Relaxed structures from a DFT study of interstitial C in GeSe2 (I-42d)

They can include metastable forms and reference structures, such as a clean host or a free molecule. Learned potentials proposed many of the starting structures, and made any amorphous part.

A periodic cell (CGe16Se32, charge +2), relaxed in r2SCAN+rVV10 with forces of up to 0.10 eV/Å left:
49
Lattice="-11.5864 0 0 0 -11.5864 0 -5.7932 -5.7932 9.6418" pbc="T T T"
Ge -11.565 -11.46 0.054
Se -1.425 -7.362 1.133
C -10.613 -10.13 1.222
Se -8.858 -10.113 1.209
Se -4.356 -10.123 1.213
Se -10.182 -4.346 1.192
Se -4.46 -4.332 1.169
Se -7.3 -1.414 1.171
Se -1.412 -1.338 1.241
Se -7.297 -7.264 1.251
Ge -11.585 -8.802 2.367
Ge -5.758 -8.657 2.438
Ge -11.614 -2.896 2.4
Ge -5.868 -2.89 2.446
Se -10.084 -7.347 3.488
Se -10.164 -13.056 3.625
Se -4.383 -13.035 3.586
Se -13.065 -10.164 3.615
Se -4.319 -7.195 3.592
Se -13.066 -4.341 3.579
Se -7.294 -4.347 3.633
Se -7.163 -10.137 3.741
Ge -14.47 -8.662 4.804
Ge -2.94 -2.904 4.777
Ge -8.731 -8.696 4.888
Ge -8.748 -2.916 4.854
Se -13.097 -13.032 5.982
Se -10.184 -10.155 6.03
Se -4.364 -10.059 6.023
Se -7.244 -7.258 6.035
Se -13.02 -7.227 6.018
Se -10.159 -4.443 6.029
Se -4.374 -4.342 6.01
Se -7.307 -13.057 6.059
Ge -14.541 -11.583 7.185
Ge -14.493 -5.773 7.17
Ge -8.741 -11.592 7.258
Ge -8.675 -5.814 7.271
Se -12.941 -15.904 8.31
Se -7.246 -15.891 8.429
Se -15.975 -13.016 8.411
Se -13.087 -10.154 8.405
Se -10.176 -13.047 8.455
Se -7.293 -10.146 8.461
Se -10.112 -7.268 8.5
Se -15.858 -7.119 8.563
Ge -11.657 -11.6 9.596
Ge -5.826 -11.585 9.635
Ge -11.56 -5.794 9.639
